| Compound | Space group | System | Functional | Result | experiment |
|---|---|---|---|---|---|
| H1 In2 K5 Li1 N1 S5 | P-1, #2 | - | r2SCAN+rVV10 | K0 25 GPa | - |
| lanthanum nickel oxide La2Ni2O5 | C2/c, #15 | - | r2SCAN+U | theoretical smallest direct gap 2.44 eV | - |
| cesium hafnium nitride CsHf2N3 | R3m, #160 | - | r²SCAN | formation energy per atom -1.45 eV per atom | - |
| Mg4TiPd5 | Cmmm | - | r²SCAN | average volume per atom 15.7 Å^3/atom | - |
| tantalum beryllium silicide Ta3Be2Si | Cmcm, #63 | - | r²SCAN | mass per unit volume 11.97 g/cm^3; formation energy with respect to competing phases -11 meV atom⁻¹; E_coh per atom 6.53 eV per atom; DOS at the Fermi level 0.32 per eV per atom | - |
| B4 Si2 Ta3 | Immm, #71 | - | r²SCAN | theoretical band gap 0.00 eV | - |
| NbSi2 | C222 | - | r²SCAN | average volume per atom 14.6 Å^3/atom | NbSi2 (P6222): volume = 14.60 Å³/atom (diffraction) |
| sodium indium aluminum selenide Na2InAlSe4 | I-42m, #121 | - | r²SCAN | formation energy per atom -1.09 eV per atom | - |
| Lu2TiTa2Si4 | P41212 | - | r²SCAN | rigidity modulus 104 GPa; Young modulus 253 GPa | - |
| Fe1 H1 O2 | P-1, #2 | - | r2SCAN+U | maximum local magnetic moment 3.99 μ_B; saturation magnetic polarisation Js 0.00 T; FM stabilisation energy against the most favourable competing order -158 meV per magnetic atom | Fe1 H1 O2 (α (goethite), Pnma): ordered moment = 4 μB (for Fe); Fe1 H1 O2 (α, goethite, Pnma): saturation magnetisation = 0.0025 T (298 K, approximate, weak ferromagnetism of antiferromagnet) |
| Cd8 Mg7 Sn1 Te32 Zn16 | P-42m, #111 | - | HSEsol | theoretical SOC-corrected band gap 1.03 eV; mass per unit volume 5.30 g/cm^3; formation energy with respect to competing phases 34 meV atom⁻¹ | - |
| Ag14 Br18 I1 Li3 | P31m, #157 | - | HSE | theoretical band gap 0.78 eV | - |
| potassium tungsten telluride KW3Te3 | R-3, #148 | (10-11) surface plane | r2SCAN+rVV10 | WF 4.01 eV | - |
| Nb2S3 | P6322 | - | r²SCAN | K0 103 GPa | - |
| tantalum indium carbide Ta4InC3 | P63/mmc, #194 | - | r²SCAN | mass per unit volume 13.63 g/cm^3; E_coh per atom 7.75 eV per atom; DOS at the Fermi level 0.33 per eV per atom | - |
| palladium iridium telluride Pd3IrTe4 | P-3m1, #164 | (10-10) surface plane | r²SCAN | specific surface energy 0.51 J m⁻² | - |